Computed values

Calculations on trigonal cesium lead antimonide (CsPbSb) (space group P3m1) with r2SCAN+rVV10 yield a volume of 42.1 Å³/atom.
Calculations on cubic TiTaRe2 intermetallic (space group Fm-3m) with r2SCAN yield a volume of 15.6 Å³/atom.
With r2SCAN, we obtain for orthorhombic MoTaCN (space group Pmm2) a volume of 10.6 Å³/atom.
With LDA, we obtain for trigonal silver gold indium antimonide (AgAuInSb) (space group P3m1) a volume of 21.8 Å³/atom.
Calculations on orthorhombic NiSi3P4 (space group Pmn21) with r2SCAN yield a volume of 17.3 Å³/atom. Experimentally, NiSi3P4 (I-42m) has a volume of 17.22 Å³/atom (diffraction).
With r2SCAN, we obtain for rhombohedral In3ScLiRbTe6 (space group R3m) a volume of 30.6 Å³/atom.
With r2SCAN, we obtain for tetragonal La2SiO (space group P4/nmm) a volume of 24.5 Å³/atom.
Calculations on orthorhombic PdIBr (space group P212121) with r2SCAN yield a volume of 31.6 Å³/atom.
With r2SCAN, we obtain for trigonal LiSiC (space group P-3m1) a volume of 12.5 Å³/atom.
Calculations on monoclinic copper chromium disulfide (space group P21/m) with r2SCAN+rVV10 yield a volume of 16.1 Å³/atom. Experimentally, CuCrS2 (R3m) has a volume of 16.20 Å³/atom (4 K, diffraction).
With HSE06, we obtain for orthorhombic copper aluminium disulphide (space group Pna21) a volume of 18.7 Å³/atom. Experimentally, CuAlS2 (I-42d) has a volume of 18.38 Å³/atom (diffraction).
With r2SCAN, we obtain for orthorhombic NbTi4C3N2 (space group Immm) a volume of 10.1 Å³/atom.
With r2SCAN, we obtain for trigonal indium tribromide (space group P-3) a volume of 30.4 Å³/atom. Experiment gives InBr3 (C2/m) a volume of 30.33 Å³/atom (diffraction).
With r2SCAN+rVV10, we obtain for nowackiite (Zn3Cu6As4S12) a volume of 18.8 Å³/atom.
With r2SCAN, we obtain for hexagonal AgAl5 intermetallic (space group P63/mmc) a volume of 16.2 Å³/atom.
Calculations on monoclinic Au2Pd4Ag4Po4Te7 (space group C2/m) with r2SCAN+rVV10 yield a volume of 24.3 Å³/atom.